Calculated properties

(1 1 0)-oriented 3C-SiC surface, 9.3 Å film, hydrogen-capped by DFT-r2SCAN -> calculated bandgap energy 2.41 eV; vs lab value: bulk SiC (F-43m): band gap = 2.3 eV
SnO2 (P3221) by HSE06@PBE -> calculated bandgap energy 3.40 eV; vs lab value: SnO2 (phase not stated): band gap = 3.6 eV (macroscopic bulk)
(11-20)-oriented Ca2 P1 surface (R-3m), 14.6 Å film by DFT-PBEsol -> calculated bandgap energy 0.00 eV
Hg1 Te6 Zn5 (Cm) by PBEsol+D3 -> calculated bandgap energy 0.92 eV
(1 0 0)-oriented Co1 Cu1 Ni1 surface (C2/m), 6.1 Å film by DFT (LDA) -> calculated bandgap energy 0.00 eV
In4AlP4Sb (Cm) by DFT-PBE (remark: doubtful: the gap is so narrow that the bands may be crossed or inverted) -> calculated bandgap energy 0.02 eV
ordered TiSi0.5Ge0.5O4 (Immm) by DFT-HSE06 -> calculated bandgap energy 2.80 eV
GeSiO4 (P21/c) by DFT-PBEsol -> calculated bandgap energy 3.06 eV
BaSrZn2O2S2 (Amm2) by r2SCAN+D3(BJ) -> calculated bandgap energy 2.77 eV
(11-20)-oriented Be1 S2 Se1 Zn2 surface (P3m1), 5.6 Å film by HSE06@PBE -> calculated bandgap energy 3.22 eV
Ba1 S2 Sn1 (P21/c) by HSEsol -> calculated bandgap energy 2.31 eV; vs lab value: band gap = 2.4 eV (monoclinic)
(11-20)-oriented Al2 C1 S1 surface (R3m), 13.8 Å film by HSE06@PBE -> calculated bandgap energy 1.69 eV